Calculated properties

orthorhombic iron disulphide (Pnnm, #58), same cell size and shape as FeSe2
functional: MS2
electron effective mass: 0.95 m_e

trigonal GaAlAsSb (P3m1, #156)
functional: DFT-r2SCAN
formation energy: -0.36 eV/atom

GeTaP2Cl (Ima2)
functional: DFT-PBEsol
volume: 20.8 Å³/atom

wurtzite AlN (P63mc), -0.5% biaxial strain in the (10-10) plane
functional: revPBE+D3(BJ)
volume: 10.1 Å³/atom
experiment: unstrained AlN (P63mc): volume = 10.43 Å³/atom (diffraction)